CeAuGe in P6$_3$mc
functional: DFT-LDA
spin polarisation near the Fermi level: 81.01 %
largest single-site spin moment (m$_{max}$): 0.785 μB
observed: ordered moment 1.1 μB (for Ce, neutron powder diffraction)

LaBi$_2$O$_4$Cl in P4/mmm
functional: r²SCAN
heat of formation: -2.21 eV per atom

cubic BaFeO$_3$
functional: DFT-LDA
total magnetic moment per atom: 0.69 μ_B/atom
observed: saturation moment per atom 0.7 μB (cubic perovskite, powder, in a saturating field, magnetisation)

Am$_2$O$_2$BrCl in P4mm, (100) in-plane biaxial strain of +2%
functional: GGA-PBEsol
largest single-site spin moment (m$_{max}$): 6.032 μB
total energy per atom referenced to zero strain: 3.989 meV per atom
average in-plane stress (σ$_{xx}$ + σ$_{yy}$)/2 (tensile > 0): 1.923 GPa